DFT results

## FeGaSi in Fddd
r2SCAN+DMFT at 600 K with a fixed double counting, paramagnetic results
gap in the paramagnetic DMFT spectral function: 0.0 eV

## cubic hafnium pyrovanadate in Pa-3
r2SCAN+U results
atomic volume: 17 Å^3/atom
measured: volume = 16.77 Å³/atom (diffraction)

## Sc5CS4 in C2/m
r²SCAN results
ρ: 3.61 g/cm³
energy above the convex hull of competing phases: 0 meV/atom
cohesive energy (E_coh): 5.88 eV per atom
N(EF): 0.35 per eV per atom

## BaSrY₄O₈ in Pmc2₁
r²SCAN results
atomic volume: 15 Å^3/atom

## Fe₅Ga₂Si in Pmmn
r²SCAN results
largest site-resolved magnetic moment: 2.69 Bohr magnetons
μ0M: 0.00 T
abs((N_↑ − N_↓)/(N_↑ + N_↓)) at EF: 0.00 %
energy gain of the FM state over the most stable alternative spin configuration: -18 meV per magnetic atom

## BiAl(BO₃)₂ in R-3
HSE06 results
calculated Eg: 5.6 eV

## Cu₂Al₂TeS₃ (001) in C2
r²SCAN results
γ_surf: 0.5 J m-2

## NdFeSi₃ in I4mm
r2SCAN+rVV10 results
remark: 4f levels left out
calculated Eg: 0.0 eV

## CsCl-type CaTl
r2SCAN+rVV10 results
total magnetic moment per atom: 0.0 μ_B/atom

## cadmium silicon phosphide chalcopyrite
the RPA on a second structure type (on r2SCAN's orbitals) results
relative energy of the α-NaFeO₂ structure type in the random-phase approximation: 317 meV/atom
magnitude of the RPA total-energy difference relative to the α-NaFeO₂-type phase: 317 meV/atom

## Sr2(CN2)F2 in P-3m1
r²SCAN results
formation energy from the elements: -2.4 eV per atom

## BaDy₂NiO₅ in Immm
HSE06 results
formation energy from the elements: -3.0 eV per atom